Calculated properties

Al$_2$GaAs$_3$ [P3m1], biaxial ε$_∥$ = +1.2%, (0001) plane / PET-MAD-S 1.6+D3(BJ) (machine-learned potential) / E(ε) − E(0): 3.124 meV atom⁻¹ / average in-plane stress (tensile positive): 1.818 GPa
Bi$_4$KO$_6$I [P6/mmm] / r²SCAN (remark: without LO-TO splitting) / ω$_{max}$(Γ): 678 cm^-1
CrCaO$_4$ [I4$_1$/amd], biaxial ε$_∥$ = -1.5%, (001) plane / GGA-PBE / ε$_s$: 9
Ag$_4$NaI$_5$ [C2/m] / GGA-PBE / atomic volume: 30 Å³ per atom
BaYMn2O5 [P4/mmm], FM / GGA-PBEsol / a-axis lattice constant: 3.876 Å / lattice parameter c: 7.383 Å / ρ: 6.229 g/cm^3 / mean nearest-neighbour distance: 2.099 Å
CaBaH4 [P-6m2] / LDA / formation enthalpy: -0.6 eV atom⁻¹
Cd$_4$YPO$_4$ [P4/mmm] / SevenNet-l3i5 (machine-learned potential) / atomic volume: 17 Å³ per atom
AlInO$_3$ [Pm$\bar{3}$m], external pressure of 2 GPa / revPBE / electronic DOS in a window of about ±0.2 eV centered on the Fermi energy: 0.266 states/eV per atom
GaCuS$_2$ [P6$_3$/mmc] / HSE / theoretical min. direct gap: 1.636 eV [experiment: GaCuS2 (chalcopyrite, I-42d): band gap = 2.5 eV (298 K, direct)]
chalcostibite CuSbS$_2$, biaxial ε$_∥$ = +1.6%, (001) plane / PBE+D3(BJ) / theoretical bandgap: 0.5 eV [experiment: CuSbS2 (Pnma): optical gap = 1.5 eV (surface oxidised to antimony oxide, optical measurements)]
NiCoRuSi$_6$ [Imm2], external pressure of 16 GPa / GGA-PBEsol / first-shell Ni bond distance (max.): 2.289 Å / volumetric strain: -7.052 %
CuPt-ordered GaInP$_2$ [R3m], +2% biaxial (0001) strain at constant perpendicular cell length / GGA-PBE (remark: without LO-TO splitting) / ω$_{max}$(Γ): 325 cm^-1 [experiment: unstrained GaInP2 (alloy, F-43m): highest zone-centre phonon = 372 cm⁻¹ (infrared transmission)]
Hf3Nb [Pmm2] / GGA-PBE / electronic DOS in a window of about ±0.2 eV centered on the Fermi energy: 0.936 states/eV per atom / Fermi-surface average of v$_F$: 3.453 10⁵ m/s
Ga3Al2P2As3 [Imm2] / GGA-PBE / a-axis lattice constant: 3.995 Å / b lattice parameter: 19.96 Å / lattice parameter c: 5.643 Å / ρ: 4.058 g/cm^3 / mean nearest-neighbour distance: 2.417 Å
HfTe$_2$ [P$\bar{3}$m1], -4.5% [1$\bar{1}$00] uniaxial strain / optB88-vdW / electronic DOS in a window of about ±0.2 eV centered on the Fermi energy: 0.200 states/eV per atom / Fermi-surface average of v$_F$: 4.499 10⁵ m/s / E(ε) − E(0): 16.52 meV atom⁻¹ / tension-positive uniaxial stress: -3.592 GPa
GaCsO$_2$ [Fd$\bar{3}$m], external pressure of 10 GPa / LDA / atomic volume: 17 Å³ per atom
MoWS$_2$Se$_2$ [Pm], biaxial ε$_∥$ = +3%, (001) plane / rev-vdW-DF2 / theoretical bandgap: 0.4 eV [experiment: MoWS2Se2 (alloy, P63/mmc): optical gap = 1.74 eV (nanostructure, UV-Vis absorbance)]
PbSnO3 [Pm-3m], on the lattice of PbTiO3 / GGA-PBE / Voigt–Reuss–Hill shear modulus: 113.4 GPa / Young's modulus E in the Hill approximation: 292.9 GPa / C11: 415.4 GPa / C12: 143.6 GPa / C44: 100.5 GPa
NiO8F2, sheet / GGA-PBEsol / mean nearest-neighbour distance: 1.580 Å / height difference Δz between the highest and lowest atoms: 3.893 Å / a-axis lattice constant: 4.534 Å / average nearest-neighbor distance at the 4-coordinate F site: 2.269 Å
RuNi3CuAl5 [P4mm], +3.6% shear strain between [100] and [001] / GGA-PBEsol / electronic DOS in a window of about ±0.2 eV centered on the Fermi energy: 0.328 states/eV per atom / E(ε) − E(0): 5.430 meV atom⁻¹ / shear stress τ: 4.027 GPa
Na3Ca2Cl7 [I4/mmm] / MACE-MPA-0 (machine-learned potential) (remark: without LO-TO splitting) / ω$_{max}$(Γ): 297 cm^-1
Cu$_2$TiHfGe$_2$ [I4mm], biaxial ε$_∥$ = +2.4%, (110) plane / GGA-PBEsol / strain along the (110) plane normal: -0.851 %
NbWCr2N2 [P4/nmm], under biaxial strain of -0.75% in the (100) plane / MACE-MPA-0 (machine-learned potential) / atomic volume: 11 Å³ per atom
AlGa$_3$O$_6$ [Cm] / HSE / theoretical bandgap: 4.6 eV [experiment: Al0.5Ga1.5O3 (alloy, monoclinic beta, C2/m): band gap = 5.15 eV (film, XPS energy loss onset)]